DFT results

We ran r2SCAN+SOC on silicon (Cmcm) and found that its volume per atom is 15.0 Å3/atom. Experimentally, Si (Fd-3m) has a volume of 20.02 Å³/atom (298 K, diffraction).